Computed values

Calculations on AlCo3U2 (P63/mmc) with HSE06 (remark: doubtful: it includes the strain energy of another functional's geometry) yield a formation energy of -0.03 eV atom⁻¹.
With r²SCAN, we obtain for CaCoGe (P4/nmm) a formation energy of -0.41 eV atom⁻¹.
Calculations on C2CdSiTi4 (P-6m2) with PBEsol yield a formation energy of -0.76 eV atom⁻¹.
With HSE06, we obtain for SeSn2 (P63/mmc) a formation energy of -0.03 eV atom⁻¹.
Calculations on GeSi3Sn (C2/m) with MACE-MPA-0 (machine-learned potential) yield a formation energy of 0.07 eV atom⁻¹.
With optPBE-vdW, we obtain for stannite Ag2Se4SiZn a formation energy of -0.34 eV atom⁻¹.
With LDA, we obtain for Li2PdSr (Cmcm) a formation energy of -0.31 eV atom⁻¹.
Calculations on Pd3Sn7 (Im-3m) with PET-OMat-S (machine-learned potential) yield a formation energy of -0.29 eV atom⁻¹.
Calculations on titanite-type CaSi2O5 (C2/c) with PBEsol yield a formation energy of -3.01 eV atom⁻¹. Experiment gives CaSi2O5 (P-1) a formation enthalpy of -2483 kJ/mol, or -3.217 eV per atom (by high-temperature oxide melt calorimetry).
With PBEsol, we obtain for Hf4N4TiV (Cm) a formation energy of -1.55 eV atom⁻¹.
Calculations on As2GeMg2P2Si (P1) (P1 order with 50% unlike pairs) with PBEsol+D3(BJ) (remark: doubtful: it includes the strain energy of another functional's geometry) yield a formation energy of -0.25 eV atom⁻¹.
With PET-OMat-S (machine-learned potential), we obtain for C4Zr3 (Immm) a formation energy of -0.16 eV atom⁻¹.
Calculations on Mg5Se4SnTe2 (Pmm2) with PBEsol yield a formation energy of -0.75 eV atom⁻¹.
Calculations on ErNbO6Pb2 (Fm-3m) with r²SCAN yield a formation energy of -2.43 eV atom⁻¹.
Calculations on YHf2N3 (I4/mmm) with LDA (remark: doubtful: it includes the strain energy of another functional's geometry) yield a formation energy of -2.10 eV atom⁻¹.
Calculations on Cu2HgSeSiTe3 (Cm) with SevenNet-0 (machine-learned potential) yield a formation energy of -0.17 eV atom⁻¹.
With HSE06+D3(BJ), we obtain for COTe (R3m) a formation energy of -0.02 eV atom⁻¹.
With r²SCAN+rVV10, we obtain for PtS10Ti4 (C2/m) a formation energy of -1.35 eV atom⁻¹.
Calculations on PbSe4SnZn2 (R3m) with mBEEF (remark: doubtful: it includes the strain energy of another functional's geometry) yield a formation energy of -0.33 eV atom⁻¹.
Calculations on InSbSe2 (P4/mmm) with PBEsol yield a formation energy of -0.28 eV atom⁻¹.
Calculations on Sc8Se3Sn4Te (R-3m) with AM05 (remark: doubtful: it includes the strain energy of another functional's geometry) yield a formation energy of -1.01 eV atom⁻¹.
With PBEsol, we obtain for CaLaPTe (R3m) a formation energy of -1.56 eV atom⁻¹.
Calculations on Ta4AuC2Sb (P-6m2) with MS-PBEl (remark: doubtful: it includes the strain energy of another functional's geometry) yield a formation energy of -0.37 eV atom⁻¹.
Calculations on InMoN2 (R-3m) with RPA@r²SCAN (remark: doubtful: it includes the strain energy of another functional's geometry) yield a formation energy of 0.17 eV atom⁻¹.
With LDA, we obtain for Fe2MnNi2Pd (P4mm) (remark: doubtful: it includes the strain energy of another functional's geometry) a formation energy of 0.15 eV atom⁻¹.
Calculations on PdCuAu6 (I4/mmm) with PBEsol yield a formation energy of -0.05 eV atom⁻¹.
With r²SCAN, we obtain for Al2SSn (I-42d) a formation energy of -0.35 eV atom⁻¹.
With LDA, we obtain for C9H7Sb3 (P-1) (remark: doubtful: it includes the strain energy of another functional's geometry) a formation energy of 0.39 eV atom⁻¹.
Calculations on CaI4K2 (I4/mmm) with PBEsol yield a formation energy of -1.66 eV atom⁻¹.
Calculations on BiP3Y4 (Pm-3m) with PBEsol yield a formation energy of -1.37 eV atom⁻¹.
With r²SCAN+rVV10, we obtain for WNbRe2Te8 (Imm2) a formation energy of -0.08 eV atom⁻¹.
With PET-OMat-S (machine-learned potential), we obtain for HfN2Zr (P3m1) a formation energy of -1.82 eV atom⁻¹.